Calculated properties

IrCoNi2Al4 in Amm2, No. 38 was studied in DFT-r2SCAN, where its calculated band gap equals 0.00 eV.

NaBaCdSb in P4/nmm, No. 129 was studied in DFT-PBEsol, where its Voigt–Reuss–Hill shear modulus equals 6.94 GPa, its polycrystalline Young's modulus (Hill) equals 19.03 GPa, its elastic tensor component C11 equals 38.90 GPa, its elastic tensor component C12 equals 13.27 GPa, its elastic tensor component C13 equals 20.66 GPa and its elastic tensor component C33 equals 34.87 GPa.

Within DFT-HSE06, Mo2P (dimolybdenum phosphide) in I4/mcm, No. 140 is found to have a calculated band gap of 0.00 eV.

Within PET-OMat-S+D3(BJ) (machine-learned potential), C4H20Cl6Ir2O6 in P-1 (+1.5% uniaxial strain along [100]) is found to have a cell volume per atom of 11.1 Å3/atom.

MnPdP in P-62m, No. 189 (spins parallel) was studied in DFT-HSE06, where its net spin moment equals 1.34 μB per atom.

Mn2FeNi6 in C2/m was studied in PBEsol+DMFT, where its largest persistent d-electron local moment in the paramagnet equals 3.452 μB and its highest instantaneous on-site magnetic moment of the d electrons equals 3.630 μB.

Within TASK, ordered GaSe0.5S0.5 in Cm, No. 8 is found to have a mh* (harmonic average over directions) of 0.379 m_0.

NiCuGaAl in F-43m was studied in HSEsol+SOC, where its lowest zone-center optical phonon frequency (negative if imaginary) equals 138.6 1/cm.

Within v2-sregTM, Ni7Cu2 in P-31m, No. 162 (at 12 GPa) is found to have a D(E) averaged from about 0.2 eV below to about 0.2 eV above EF of 1.123 states/eV per atom, a degree of spin polarisation around EF of -71.52 % and a max. atomic spin moment ms of 0.572 μB.

Ga3N2As in I-4m2, No. 119 was studied in DFT (LDA), where its D(E) averaged from about 0.2 eV below to about 0.2 eV above EF equals 0.093 states/eV per atom, its Voigt–Reuss–Hill shear modulus equals 61.44 GPa, its polycrystalline Young's modulus (Hill) equals 159.6 GPa, its elastic tensor component C11 equals 219.3 GPa, its elastic tensor component C12 equals 82.89 GPa and its elastic tensor component C13 equals 104.3 GPa.

In experiments on Ga (Cmcm), the volume is 18.68 Å³/atom (257 K, diffraction). Ga in R-3m was studied in DFT-PBEsol, where its cell volume per atom equals 22.0 Å3/atom.

Experiment gives NaAlSiO4 (nepheline, hexagonal, P63) a density of 2.619 g/cm³. Within DFT-HSE06, NaAlSiO4 in I-4, No. 82 is found to have a density of 2.501 g cm⁻³, an average nearest-neighbor distance of 1.754 Å, a lattice parameter a of 5.007 Å, a c-axis lattice parameter of 7.524 Å and an average of the 2 shortest interatomic distances from the O site of 1.687 Å.

Within DFT-HSE06, Cd4Ag4Bi3Sb in I4mm, No. 107 is found to have a formation energy of 0.00 eV atom⁻¹.

Ba3Mg3In2Ga in P-62m, No. 189 (+3% biaxial strain in the (11-20) plane) was studied in DFT (LDA), where its D(E) averaged from about 0.2 eV below to about 0.2 eV above EF equals 0.895 states/eV per atom.

Within DFT-PBEsol, La2Fe2CoPtB4 in C222, No. 21 (+0.75% uniaxial strain along [001]) is found to have a cell volume per atom of 13.7 Å3/atom.

Within vdW-DF-cx, LaRu2Ga in Cmcm, No. 63 (remark: doubtful: it includes the strain energy of another functional's geometry) is found to have a formation energy of -0.24 eV atom⁻¹.

Hf2TiSiO8 in Cmm2, No. 35 was studied in DFT-r2SCAN, where its formation energy equals -3.42 eV atom⁻¹.

Within vdW-DF3-opt2, Hf3Ga2 in P4/mbm, No. 127 is found to have a D(E) averaged from about 0.2 eV below to about 0.2 eV above EF of 1.055 states/eV per atom.

Within rev-vdW-DF2, AlGaS2Se in Cmc21 (+1.6% biaxial strain in the (010) plane, other dimensions held) is found to have a mh* (harmonic average over directions) of 0.607 m_0, an E(ε) − E(0) of 4.995 meV/atom and an average in-plane stress (tensile positive) of 2.476 GPa.

SnGeSeTe in R3m, No. 160 was studied in DFT-PBEsol, where its incompressibility equals 45 GPa.

Within DFT-r2SCAN, Re5Ag3 in Cmm2 (on the lattice of Nb5Ag3) is found to have an average nearest-neighbor distance of 2.712 Å and an average of the 14 shortest interatomic distances from the Re site of 2.971 Å.

Measurements on Al2Te3 (phase not stated) find a band gap of 2.5 eV. Within DFT-HSE06, Al2Te3 (aluminium telluride) in I41md, No. 109 is found to have a calculated band gap of 2.31 eV.

GaBN2 in Aem2, No. 39 (on the lattice of AlBN2) was studied in DFT (LDA), where its CBM effective mass equals 0.68 m_0.

Within DFT-r2SCAN, Ti5Si in P-62m, No. 189 (at 5 GPa) is found to have a density of 4.744 g cm⁻³, an average nearest-neighbor distance of 2.706 Å and a shortest distance between titanium and a neighbouring atom of 2.642 Å.